Relaxed structures from a DFT study of interstitial Ar in BN (F-43m)

They can include metastable forms and reference structures, such as a clean host or a free molecule. Learned potentials proposed many of the starting structures, and made any amorphous part.

A periodic cell (ArB64N64), relaxed in r2SCAN with forces of up to 0.33 eV/Å left:
129
Lattice="-7.2194 0 7.2194 0 7.2194 7.2194 -7.2194 7.2194 0" pbc="T T T"
B -1.797 1.792 0.044
B -3.6 3.6 0.032
B -5.424 5.424 0.032
B -7.233 7.228 0.043
B -3.61 1.803 1.82
B -5.415 3.61 1.817
B -1.803 3.608 1.821
B -7.221 5.415 1.82
B -3.609 5.415 1.817
B -9.037 7.207 1.833
B -5.417 7.222 1.819
B -7.212 9.033 1.831
N -2.708 2.707 2.719
N -4.512 4.512 2.716
N -6.317 6.317 2.719
N -8.122 8.121 2.724
B -3.646 0.017 3.633
B -5.423 1.81 3.621
B -7.214 3.602 3.622
B -3.61 3.61 3.619
B -9.008 5.379 3.631
B -5.415 5.415 3.619
B -1.807 5.421 3.621
B -7.221 7.22 3.622
B -3.604 7.217 3.621
B -9.023 9.024 3.622
N -4.514 2.705 4.516
N -6.319 4.511 4.517
N -2.705 4.514 4.516
N -8.126 6.313 4.514
N -4.51 6.319 4.516
N -9.93 8.12 4.515
N -6.313 8.127 4.513
N -8.116 9.932 4.513
B -7.22 1.805 5.433
B -5.418 3.606 5.421
B -7.222 5.414 5.42
B -3.607 5.417 5.421
B -9.03 7.215 5.418
B -5.415 7.224 5.417
B -1.804 7.22 5.433
B -10.831 9.022 5.42
B -7.218 9.026 5.417
B -9.021 10.829 5.417
B -5.447 0.079 5.497
B -8.947 3.577 5.496
B -10.85 5.391 5.462
B -0.057 5.436 5.484
B -3.591 8.967 5.483
B -5.405 10.837 5.471
N -6.324 2.701 6.318
N -8.106 4.507 6.34
N -4.514 4.511 6.311
N -9.927 6.316 6.326
N -6.326 6.327 6.3
N -2.701 6.324 6.315
N -11.737 8.139 6.341
N -8.123 8.121 6.316
N -4.509 8.114 6.332
N -9.918 9.918 6.3
N -6.32 9.924 6.328
N -8.13 11.734 6.332
B -7.24 3.61 7.209
B -9.022 5.412 7.229
B -5.431 5.428 7.193
B -10.831 7.221 7.228
B -7.223 7.221 7.217
B -3.613 7.242 7.205
B -12.634 9.005 7.211
B -9.023 9.022 7.218
B -5.414 9.022 7.23
B -10.816 10.813 7.193
B -7.222 10.83 7.23
B -9.002 12.633 7.205
N -6.393 4.508 8.043
N -4.512 6.391 8.04
N -11.735 9.853 8.047
N -9.855 11.732 8.04
N -8.118 2.705 8.145
N -9.922 4.512 8.137
N -11.731 6.321 8.137
N -8.127 6.322 8.123
N -13.54 8.126 8.145
N -9.923 8.117 8.123
N -6.322 8.125 8.122
N -2.708 8.114 8.145
N -8.119 9.923 8.123
N -4.513 9.922 8.136
N -6.322 11.731 8.137
N -8.13 13.536 8.146
B -5.455 3.571 8.835
B -3.584 5.442 8.815
B -7.229 5.402 9.011
B -9.026 7.218 9.026
B -5.404 7.23 9.011
B -10.842 9.014 9.011
B -7.218 9.027 9.025
B -9.014 10.841 9.012
N -11.749 11.731 9.227
N -8.123 4.52 9.933
N -9.925 6.319 9.934
N -6.35 6.35 9.924
N -11.724 8.12 9.932
N -8.122 8.123 9.929
N -4.522 8.127 9.931
N -9.895 9.894 9.923
N -6.319 9.926 9.932
N -13.498 9.965 9.942
N -8.117 11.722 9.931
N -9.97 13.495 9.943
B -7.223 3.639 10.843
B -7.253 7.256 10.841
B -12.606 9.019 10.843
B -8.989 8.991 10.841
Ar -11.65 11.813 10.857
B -5.694 5.705 11.072
B -10.54 10.55 11.069
N -8.138 6.335 11.749
N -9.909 8.107 11.75
N -6.341 8.148 11.753
N -11.672 9.813 11.826
N -8.098 9.904 11.752
N -9.764 11.646 11.848
N -13.65 11.791 11.828
N -11.819 13.702 11.847
N -8.123 8.122 13.563
N -9.904 9.901 13.586
N -11.733 11.729 13.587
N -13.561 13.559 13.587

A periodic cell (ArB64N64, charge +2), relaxed in r2SCAN with forces of up to 0.25 eV/Å left:
129
Lattice="-7.2194 0 7.2194 0 7.2194 7.2194 -7.2194 7.2194 0" pbc="T T T"
B -7.205 5.417 1.815
B -9.024 7.22 1.819
N -2.7 2.707 2.705
N -4.496 4.511 2.705
N -6.304 6.318 2.705
N -8.118 8.117 2.703
B -0.001 3.539 3.539
B -5.405 1.799 3.604
B -7.204 3.608 3.608
B -3.635 3.57 3.569
B -9.007 5.414 3.61
B -5.415 5.41 3.604
B -10.811 7.213 3.611
B -7.213 7.215 3.61
B -9.023 9 3.604
N -4.496 2.707 4.509
N -6.305 4.51 4.508
N -2.679 4.538 4.537
N -8.108 6.314 4.51
N -4.509 6.319 4.504
N -9.917 8.117 4.508
N -6.304 8.119 4.505
N -8.123 9.907 4.505
B -7.205 1.815 5.417
B -9.008 3.61 5.413
B -5.414 3.605 5.41
B -10.795 5.412 5.412
B -7.209 5.413 5.413
B -3.695 5.417 5.415
B -1.583 5.389 5.389
B -9.007 7.216 5.413
B -5.416 7.221 5.415
B -10.809 9.017 5.418
B -7.205 9.008 5.407
B -9.052 10.683 5.447
B -12.542 7.322 5.465
N -6.304 2.708 6.316
N -8.108 4.512 6.312
N -4.509 4.507 6.316
N -9.903 6.319 6.317
N -6.305 6.317 6.314
N -2.687 6.292 6.291
N -8.103 8.12 6.314
N -4.5 8.119 6.314
N -11.668 8.168 6.332
N -9.941 9.89 6.321
N -6.305 9.935 6.288
N -8.314 11.653 6.38
B -9.024 1.819 7.22
B -10.811 3.611 7.213
B -7.213 3.611 7.215
B -9.007 5.413 7.215
B -5.415 5.415 7.221
B -10.779 7.231 7.231
B -7.205 7.217 7.217
B -12.615 9.043 7.232
B -9.002 9.01 7.225
B -5.407 9.027 7.222
B -10.828 10.817 7.229
B -7.195 10.828 7.214
B -7.217 0.069 7.288
B -12.542 5.465 7.323
B -3.634 7.253 7.254
B -9.056 12.604 7.346
N -8.119 2.705 8.115
N -9.917 4.51 8.115
N -6.303 4.508 8.117
N -8.104 6.316 8.118
N -4.5 6.315 8.117
N -9.892 8.128 8.126
N -6.304 8.122 8.12
N -2.704 8.12 8.119
N -11.714 9.925 8.12
N -8.099 9.929 8.113
N -4.506 9.928 8.115
N -6.304 11.753 8.107
N -8.12 13.534 8.129
N -11.668 6.334 8.166
N -13.53 8.163 8.16
N -9.94 11.724 8.151
B -9.024 3.604 9
B -10.809 5.418 9.017
B -7.206 5.407 9.008
B -12.615 7.233 9.043
B -9.002 7.224 9.009
B -5.407 7.221 9.027
B -14.432 9.022 9.022
B -10.803 9.024 9.023
B -7.202 9.022 9.023
B -3.612 9.024 9.024
B -12.617 10.813 9.004
B -9.001 10.821 9.034
B -5.405 10.822 9.02
B -10.811 12.629 9.026
N -8.125 4.507 9.904
N -9.942 6.323 9.887
N -6.305 6.29 9.933
N -11.714 8.123 9.923
N -8.099 8.114 9.928
N -4.505 8.117 9.926
N -13.533 9.884 9.882
N -9.893 9.919 9.917
N -6.304 9.922 9.921
N -11.672 11.713 9.877
N -8.104 11.729 9.923
N -9.916 13.535 9.923
B -9.055 5.448 10.683
B -12.549 12.577 10.728
B -10.829 7.23 10.816
B -7.197 7.212 10.829
B -12.617 9.005 10.813
B -9.001 9.034 10.821
B -10.784 10.815 10.815
N -13.363 11.464 11.463
N -8.319 6.382 11.65
N -9.94 8.155 11.722
N -11.672 9.879 11.711
N -8.104 9.925 11.728
N -9.903 11.725 11.722
N -11.698 13.533 11.73
N -6.304 8.108 11.751
B -9.059 7.346 12.603
B -10.812 9.026 12.629
B -12.549 10.727 12.578
Ar -13.719 12.641 12.644
N -8.121 8.132 13.532
N -9.916 9.925 13.532
N -11.698 11.731 13.532
N -13.348 13.808 13.807

A periodic cell (ArB64N64, charge +4), relaxed in r2SCAN with forces of up to 0.12 eV/Å left:
129
Lattice="-7.2194 0 7.2194 0 7.2194 7.2194 -7.2194 7.2194 0" pbc="T T T"
B -0.021 0.061 0.054
B -0.005 1.803 1.804
B -7.202 5.417 1.813
B -9.024 7.225 1.814
N -2.702 2.704 2.707
N -4.499 4.508 2.707
N -6.303 6.319 2.705
N -8.119 8.118 2.705
B -0.018 3.546 3.541
B -7.205 3.609 3.605
B -3.636 3.57 3.569
B -9.006 5.415 3.605
B -5.416 5.409 3.601
B -10.806 7.224 3.597
B -7.21 7.215 3.606
B -9.024 9.006 3.597
N -4.499 2.705 4.509
N -6.307 4.51 4.511
N -2.686 4.534 4.537
N -8.109 6.315 4.511
N -4.514 6.319 4.506
N -9.916 8.117 4.51
N -6.304 8.119 4.506
N -8.121 9.91 4.511
B -7.203 1.819 5.414
B -9.006 3.61 5.41
B -5.417 3.605 5.406
B -10.791 5.413 5.41
B -7.209 5.413 5.408
B -3.707 5.414 5.413
B -1.625 5.403 5.403
B -9.005 7.215 5.407
B -5.416 7.221 5.413
B -12.534 7.326 5.439
B -10.811 9.02 5.402
B -7.203 9.005 5.405
B -9.06 10.687 5.441
N -6.303 2.706 6.319
N -8.107 4.51 6.318
N -4.514 4.506 6.318
N -9.903 6.32 6.322
N -6.306 6.316 6.316
N -2.689 6.288 6.291
N -8.104 8.12 6.316
N -4.5 8.118 6.317
N -11.672 8.166 6.34
N -9.946 9.885 6.325
N -6.304 9.937 6.291
N -8.325 11.653 6.385
B -9.023 1.82 7.222
B -10.805 3.603 7.219
B -7.211 3.61 7.212
B -9.006 5.41 7.212
B -5.417 5.416 7.218
B -10.777 7.229 7.227
B -7.205 7.215 7.213
B -12.61 9.049 7.224
B -9.002 9.008 7.22
B -5.406 9.024 7.223
B -10.831 10.819 7.223
B -7.201 10.826 7.213
B -12.527 5.448 7.323
B -3.636 7.255 7.252
B -9.062 12.602 7.346
N -8.117 2.704 8.12
N -9.914 4.509 8.121
N -6.302 4.507 8.121
N -8.104 6.315 8.122
N -4.5 6.316 8.12
N -9.892 8.128 8.129
N -6.305 8.121 8.121
N -2.704 8.117 8.12
N -11.713 9.926 8.123
N -8.1 9.929 8.117
N -4.505 9.926 8.119
N -6.304 11.755 8.106
N -8.119 13.533 8.13
N -11.666 6.336 8.171
N -13.51 8.156 8.157
N -9.945 11.722 8.157
B -9.023 3.602 9.004
B -10.809 5.408 9.02
B -7.204 5.408 9.003
B -12.606 7.229 9.044
B -9.002 7.223 9.008
B -5.407 7.225 9.021
B -10.804 9.022 9.018
B -7.201 9.022 9.02
B -3.61 9.023 9.02
B -12.613 10.817 8.994
B -9.002 10.822 9.03
B -5.406 10.82 9.018
B -10.81 12.637 9.018
N -8.12 4.511 9.913
N -9.944 6.325 9.887
N -6.303 6.292 9.938
N -11.711 8.121 9.927
N -8.1 8.117 9.931
N -4.505 8.117 9.928
N -13.516 9.887 9.889
N -9.893 9.92 9.919
N -6.305 9.925 9.925
N -11.673 11.712 9.885
N -8.105 11.731 9.925
N -9.917 13.534 9.926
B -9.06 5.448 10.687
B -12.533 12.606 10.714
B -10.829 7.226 10.817
B -7.202 7.217 10.825
B -12.609 8.997 10.813
B -9.002 9.034 10.818
B -5.407 9.02 10.818
B -10.777 10.816 10.812
N -13.327 11.456 11.456
N -8.327 6.385 11.656
N -9.943 8.158 11.724
N -11.669 9.879 11.713
N -8.104 9.926 11.733
N -9.904 11.727 11.729
N -11.704 13.535 11.739
N -6.304 8.107 11.754
B -9.062 7.351 12.599
B -10.81 9.022 12.632
B -12.528 10.715 12.599
Ar -13.747 12.625 12.634
N -8.119 8.13 13.533
N -9.915 9.924 13.537
N -11.698 11.734 13.538
N -13.317 13.818 13.814

A periodic cell (ArB64N64, charge -2), relaxed in r2SCAN with forces of up to 0.51 eV/Å left:
129
Lattice="-7.2194 0 7.2194 0 7.2194 7.2194 -7.2194 7.2194 0" pbc="T T T"
B -3.585 3.563 0.049
B -5.393 5.394 0.004
B -1.803 3.603 1.817
B -3.604 5.392 1.818
B -5.413 7.202 1.807
B -7.225 8.99 1.801
N -2.691 2.705 2.697
N -4.516 4.495 2.711
N -6.316 6.301 2.707
N -8.119 8.097 2.704
B -3.563 0.213 3.519
B -3.618 3.578 3.609
B -0.041 3.565 3.586
B -9.022 5.394 3.633
B -5.415 5.391 3.611
B -1.813 5.394 3.608
B -7.218 7.202 3.612
B -3.608 7.207 3.612
B -8.999 9.028 3.612
B -5.421 9.01 3.604
B -5.254 1.507 3.771
N -4.487 2.69 4.534
N -6.311 4.492 4.508
N -2.711 4.495 4.511
N -8.113 6.303 4.519
N -4.511 6.303 4.512
N -6.316 8.111 4.513
N -9.836 8.173 4.513
N -8.128 9.909 4.506
B -8.974 3.561 5.441
B -5.414 3.576 5.407
B -7.206 5.392 5.421
B -3.611 5.392 5.415
B -9.011 7.223 5.412
B -5.415 7.208 5.418
B -1.809 7.203 5.421
B -10.805 9.029 5.44
B -7.222 9.015 5.418
B -3.6 9.01 5.427
B -9.02 10.819 5.416
B -5.418 10.799 5.428
B -5.505 0.211 5.465
B -10.491 5.105 5.754
N -6.328 2.705 6.332
N -8.087 4.495 6.334
N -4.512 4.494 6.313
N -6.313 6.307 6.313
N -2.711 6.298 6.313
N -8.113 8.115 6.321
N -4.511 8.109 6.315
N -9.909 9.93 6.332
N -6.321 9.914 6.317
N -8.12 11.725 6.314
N -9.88 6.329 6.361
N -11.731 8.172 6.41
B -7.208 3.604 7.223
B -9.003 5.403 7.242
B -5.417 5.396 7.211
B -10.833 7.221 7.235
B -7.215 7.217 7.224
B -3.605 7.203 7.217
B -12.632 9.029 7.247
B -9.018 9.021 7.226
B -5.413 9.02 7.224
B -1.796 8.987 7.229
B -10.828 10.818 7.223
B -7.218 10.825 7.221
B -9.025 12.619 7.22
B -7.216 14.417 7.214
N -8.117 2.689 8.125
N -6.326 4.499 8.097
N -11.724 6.302 8.132
N -8.117 6.311 8.125
N -4.514 6.296 8.104
N -13.539 8.098 8.123
N -9.921 8.115 8.13
N -6.321 8.122 8.107
N -2.684 8.104 8.098
N -11.737 9.91 8.114
N -8.13 9.924 8.113
N -4.505 9.924 8.11
N -9.93 11.725 8.124
N -6.317 11.731 8.112
N -8.123 13.517 8.121
N -9.908 4.494 8.153
B -3.58 9.061 8.942
B -5.439 3.563 8.985
B -7.225 5.415 9.021
B -3.633 5.398 9.028
B -9.021 7.215 9.029
B -5.386 7.245 8.996
B -10.828 9.015 9.022
B -7.207 9.04 9.038
B -9.024 10.825 9.027
B -5.434 10.797 9.038
B -7.221 12.614 9.024
B -9.032 14.42 9.03
N -4.421 8.2 9.699
N -11.778 11.636 9.818
N -8.146 4.498 9.915
N -9.929 6.307 9.93
N -6.353 6.352 9.889
N -11.729 8.11 9.927
N -8.136 8.12 9.921
N -13.556 9.878 9.908
N -9.925 9.912 9.921
N -6.356 9.948 9.885
N -8.132 11.731 9.927
N -9.952 13.526 9.957
B -5.734 5.138 10.512
B -9.019 9.018 10.832
B -10.817 10.8 10.826
B -7.205 10.796 10.81
B -7.25 7.243 10.86
N -4.744 7.45 11.504
N -8.141 6.297 11.729
N -9.928 8.11 11.732
N -11.728 9.91 11.732
N -8.132 9.922 11.739
N -13.642 11.636 11.685
N -6.543 8.198 11.822
N -9.801 11.628 11.786
Ar -11.703 12.727 11.767
B -7.219 5.397 12.61
B -7.302 9.058 12.663
N -13.507 13.522 13.511
N -8.144 8.104 13.56
N -9.905 9.88 13.558
N -11.677 11.631 13.658

A periodic cell (ArB64N64, charge -1, net moment 1 μB), relaxed in r2SCAN with forces of up to 0.14 eV/Å left:
129
Lattice="-7.2194 0 7.2194 0 7.2194 7.2194 -7.2194 7.2194 0" pbc="T T T"
B -5.397 5.397 0.011
B -3.592 3.551 0.057
B -1.796 3.6 1.815
B -3.607 5.393 1.818
B -5.416 7.2 1.808
B -7.225 8.99 1.8
N -2.688 2.708 2.694
N -4.514 4.492 2.709
N -6.315 6.298 2.708
N -8.118 8.098 2.704
B -3.565 0.225 3.512
B -3.617 3.579 3.61
B -0.049 3.552 3.597
B -9.014 5.397 3.629
B -5.414 5.387 3.611
B -1.814 5.396 3.612
B -7.217 7.2 3.61
B -3.609 7.203 3.614
B -8.998 9.029 3.611
B -5.42 9.002 3.605
B -5.268 1.532 3.756
N -4.489 2.693 4.534
N -6.314 4.491 4.51
N -2.709 4.494 4.511
N -8.112 6.302 4.517
N -4.512 6.301 4.511
N -6.316 8.107 4.512
N -9.836 8.173 4.513
N -8.125 9.908 4.509
B -8.967 3.551 5.432
B -5.414 3.578 5.408
B -7.207 5.393 5.418
B -3.611 5.392 5.414
B -0.006 5.402 5.396
B -9.006 7.221 5.405
B -5.412 7.204 5.416
B -1.811 7.201 5.424
B -10.806 9.033 5.438
B -7.221 9.011 5.416
B -3.599 9.003 5.426
B -9.022 10.82 5.417
B -5.415 10.784 5.425
B -5.511 0.225 5.46
B -10.509 5.118 5.735
N -6.33 2.708 6.335
N -8.098 4.494 6.335
N -4.512 4.494 6.315
N -6.313 6.304 6.314
N -2.711 6.296 6.314
N -8.114 8.113 6.321
N -4.511 8.107 6.315
N -9.91 9.93 6.332
N -6.321 9.912 6.316
N -8.118 11.724 6.314
N -9.885 6.316 6.358
N -11.73 8.172 6.407
B -7.211 3.6 7.229
B -5.413 5.396 7.212
B -10.84 7.221 7.24
B -7.212 7.218 7.221
B -3.602 7.203 7.215
B -12.634 9.028 7.247
B -9.019 9.022 7.226
B -5.412 9.016 7.223
B -1.795 8.987 7.231
B -10.827 10.819 7.223
B -7.22 10.824 7.223
B -9.024 12.619 7.22
B -7.219 14.418 7.216
B -8.988 5.405 7.256
N -8.116 2.689 8.126
N -9.907 4.494 8.144
N -6.325 4.499 8.11
N -11.725 6.302 8.131
N -8.118 6.315 8.125
N -4.512 6.296 8.102
N -13.539 8.098 8.124
N -9.922 8.113 8.129
N -6.32 8.119 8.106
N -2.681 8.104 8.096
N -11.734 9.908 8.116
N -8.129 9.921 8.115
N -4.506 9.923 8.108
N -9.929 11.725 8.124
N -6.317 11.728 8.113
N -8.122 13.516 8.121
B -3.576 9.062 8.937
B -5.428 3.551 8.977
B -7.239 5.419 9.006
B -3.63 5.402 9.02
B -9.024 7.218 9.033
B -5.378 7.246 8.989
B -10.829 9.011 9.024
B -7.207 9.037 9.038
B -9.023 10.824 9.024
B -5.433 10.796 9.04
B -7.221 12.615 9.024
B -9.028 14.419 9.026
N -4.419 8.204 9.689
N -11.777 11.641 9.828
N -8.133 4.499 9.917
N -9.929 6.304 9.929
N -6.349 6.338 9.894
N -11.73 8.106 9.927
N -8.136 8.119 9.923
N -13.551 9.884 9.911
N -9.927 9.911 9.923
N -6.352 9.94 9.891
N -8.13 11.728 9.926
N -9.953 13.524 9.955
B -5.709 5.165 10.537
B -9.022 9.015 10.833
B -10.819 10.784 10.829
B -7.205 10.795 10.812
B -7.258 7.245 10.867
N -4.755 7.468 11.489
N -8.142 6.296 11.731
N -9.927 8.107 11.733
N -11.729 9.907 11.733
N -8.134 9.922 11.737
N -13.634 11.641 11.686
N -6.554 8.203 11.825
N -9.805 11.63 11.784
Ar -11.693 12.771 11.771
B -7.308 9.06 12.668
N -13.507 13.522 13.509
N -8.147 8.105 13.563
N -9.906 9.885 13.556
N -11.678 11.63 13.656

A periodic cell (ArB64N64, charge +1, net moment 1 μB), relaxed in r2SCAN with forces of up to 0.33 eV/Å left:
129
Lattice="-7.2194 0 7.2194 0 7.2194 7.2194 -7.2194 7.2194 0" pbc="T T T"
B -3.606 1.804 1.804
B -5.406 3.609 1.801
B -1.801 3.601 1.798
B -7.209 5.425 1.808
B -9.019 7.225 1.81
N -2.707 2.702 2.701
N -4.511 4.51 2.699
N -6.304 6.323 2.704
N -8.115 8.122 2.703
B 0.001 3.542 3.541
B -5.406 1.801 3.609
B -7.206 3.611 3.611
B -3.626 3.597 3.597
B -9.005 5.417 3.607
B -5.411 5.413 3.607
B -1.871 5.405 3.551
B -10.804 7.222 3.607
B -7.21 7.222 3.608
B -9.02 9.017 3.601
N -4.511 2.701 4.508
N -6.308 4.512 4.51
N -2.739 4.497 4.495
N -8.107 6.318 4.508
N -4.512 6.319 4.507
N -9.91 8.124 4.506
N -6.305 8.124 4.504
N -8.12 9.923 4.502
B -7.209 1.808 5.425
B -9.005 3.607 5.416
B -5.41 3.607 5.413
B -1.87 3.551 5.404
B -10.785 5.415 5.415
B -7.209 5.415 5.414
B -3.635 5.412 5.411
B -9.004 7.223 5.411
B -5.41 7.223 5.415
B -1.871 7.283 5.414
B -10.802 9.038 5.414
B -7.212 9.023 5.403
B -0.812 5.538 5.537
B -12.521 7.344 5.472
N -6.304 2.707 6.321
N -8.107 4.51 6.316
N -4.511 4.509 6.317
N -9.898 6.322 6.32
N -6.306 6.317 6.315
N -2.744 6.327 6.324
N -8.104 8.125 6.312
N -4.51 8.13 6.317
N -11.65 8.185 6.336
N -9.937 9.907 6.313
N -6.306 9.943 6.288
N -8.318 11.64 6.383
B -9.02 1.81 7.226
B -10.804 3.607 7.223
B -7.21 3.608 7.222
B -9.004 5.411 7.222
B -5.41 5.415 7.222
B -10.771 7.237 7.238
B -7.205 7.218 7.218
B -3.627 7.232 7.232
B -9.004 9.024 7.216
B -5.407 9.029 7.221
B -12.609 9.05 7.237
B -10.826 10.828 7.22
B -7.22 10.832 7.215
B -1.869 5.415 7.282
B -12.52 5.472 7.344
B -14.43 7.283 7.283
N -8.116 2.705 8.12
N -9.91 4.509 8.123
N -6.304 4.506 8.122
N -8.104 6.314 8.123
N -4.51 6.319 8.128
N -9.889 8.13 8.129
N -6.308 8.123 8.121
N -2.706 8.123 8.121
N -11.708 9.929 8.121
N -8.101 9.929 8.117
N -4.506 9.93 8.116
N -9.939 11.732 8.143
N -6.305 11.76 8.104
N -8.117 13.538 8.124
N -11.65 6.337 8.184
N -13.522 8.164 8.162
B -10.802 5.414 9.038
B -7.212 5.404 9.023
B -9.004 7.216 9.024
B -5.408 7.22 9.029
B -14.428 9.023 9.023
B -10.802 9.025 9.024
B -7.203 9.025 9.025
B -12.611 10.813 9.002
B -9.005 10.832 9.027
B -10.805 12.634 9.015
B -12.609 7.237 9.05
N -8.121 4.505 9.92
N -9.936 6.315 9.905
N -6.306 6.291 9.941
N -11.708 8.123 9.927
N -8.101 8.119 9.928
N -4.506 8.118 9.928
N -13.524 9.885 9.883
N -9.892 9.92 9.918
N -6.308 9.926 9.924
N -11.66 11.714 9.871
N -8.104 11.734 9.921
N -9.911 13.539 9.923
B -12.534 12.579 10.713
B -10.826 7.22 10.828
B -7.221 7.214 10.833
B -12.611 9.002 10.813
B -9.005 9.027 10.831
B -10.776 10.814 10.814
N -13.324 11.457 11.455
N -8.318 6.385 11.639
N -9.939 8.146 11.73
N -11.659 9.873 11.712
N -8.104 9.923 11.732
N -9.899 11.727 11.725
N -11.689 13.536 11.733
N -6.305 8.106 11.757
B -10.806 9.015 12.635
B -12.533 10.711 12.579
Ar -13.665 12.644 12.646
N -8.118 8.126 13.535
N -9.911 9.924 13.537
N -11.688 11.734 13.535
N -13.28 13.827 13.825

A periodic cell (ArB64N64, charge +3, net moment 1 μB), relaxed in r2SCAN with forces of up to 0.35 eV/Å left:
129
Lattice="-7.2194 0 7.2194 0 7.2194 7.2194 -7.2194 7.2194 0" pbc="T T T"
B -0.029 0.06 0.058
B -0.002 1.804 1.804
B -7.203 5.415 1.818
B -9.024 7.225 1.819
N -2.702 2.706 2.705
N -4.498 4.51 2.705
N -6.303 6.317 2.704
N -8.114 8.121 2.701
B -0.029 3.549 3.547
B -7.206 3.609 3.609
B -3.637 3.57 3.569
B -9.004 5.414 3.61
B -5.417 5.408 3.605
B -10.804 7.221 3.604
B -7.211 7.214 3.611
B -9.024 9.004 3.601
N -4.498 2.706 4.508
N -6.307 4.509 4.507
N -2.687 4.537 4.535
N -8.108 6.316 4.507
N -4.513 6.32 4.504
N -9.914 8.118 4.506
N -6.304 8.12 4.506
N -8.122 9.912 4.51
B -7.203 1.818 5.415
B -9.004 3.61 5.413
B -5.416 3.606 5.408
B -10.787 5.413 5.413
B -7.21 5.412 5.412
B -3.708 5.416 5.414
B -1.626 5.399 5.399
B -9.004 7.215 5.411
B -5.417 7.221 5.418
B -12.526 7.332 5.435
B -10.809 9.019 5.409
B -7.205 9.005 5.41
B -9.062 10.685 5.447
N -6.303 2.706 6.315
N -8.107 4.509 6.313
N -4.513 4.506 6.318
N -9.902 6.319 6.317
N -6.307 6.316 6.314
N -2.69 6.29 6.289
N -8.104 8.12 6.314
N -4.499 8.12 6.314
N -11.671 8.165 6.333
N -9.946 9.885 6.321
N -6.305 9.936 6.292
N -8.326 11.654 6.381
B -9.025 1.82 7.224
B -10.804 3.604 7.221
B -7.21 3.611 7.214
B -9.004 5.411 7.214
B -5.417 5.418 7.22
B -10.774 7.229 7.229
B -7.205 7.216 7.216
B -9.002 9.009 7.224
B -5.405 9.022 7.226
B -12.609 9.05 7.225
B -10.828 10.819 7.227
B -7.203 10.823 7.219
B -12.524 5.435 7.333
B -3.638 7.256 7.255
B -9.064 12.6 7.349
N -8.114 2.704 8.118
N -9.913 4.508 8.116
N -6.303 4.508 8.118
N -8.104 6.315 8.118
N -4.498 6.316 8.118
N -13.515 8.148 8.146
N -9.893 8.127 8.126
N -6.306 8.121 8.12
N -2.703 8.119 8.118
N -11.712 9.925 8.118
N -8.101 9.928 8.114
N -4.504 9.927 8.115
N -6.305 11.751 8.105
N -8.121 13.532 8.127
N -11.67 6.334 8.164
N -9.944 11.724 8.156
B -9.025 3.601 9.003
B -10.809 5.41 9.019
B -7.205 5.41 9.004
B -12.609 7.226 9.05
B -9.002 7.224 9.009
B -5.405 7.226 9.022
B -10.803 9.023 9.022
B -7.201 9.023 9.023
B -3.611 9.023 9.023
B -12.611 10.819 8.995
B -9.002 10.821 9.035
B -5.404 10.818 9.022
B -10.809 12.636 9.026
N -8.122 4.512 9.909
N -9.945 6.323 9.884
N -6.305 6.294 9.934
N -11.712 8.12 9.923
N -8.101 8.115 9.928
N -4.504 8.117 9.926
N -13.517 9.898 9.896
N -9.894 9.918 9.916
N -6.305 9.924 9.922
N -11.673 11.711 9.879
N -8.104 11.73 9.921
N -9.913 13.537 9.924
B -9.062 5.449 10.685
B -12.529 12.61 10.713
B -10.828 7.227 10.818
B -7.204 7.218 10.824
B -12.61 8.995 10.818
B -9.002 9.035 10.821
B -5.404 9.022 10.819
B -10.775 10.816 10.815
N -13.323 11.456 11.454
N -8.325 6.381 11.654
N -6.305 8.107 11.748
N -9.944 8.157 11.722
N -11.672 9.88 11.709
N -8.104 9.923 11.729
N -9.903 11.726 11.724
N -11.702 13.532 11.732
B -9.064 7.349 12.599
B -10.809 9.026 12.635
B -12.527 10.712 12.609
Ar -13.759 12.635 12.643
N -8.121 8.13 13.529
N -9.913 9.925 13.534
N -11.698 11.732 13.531
N -13.316 13.815 13.812
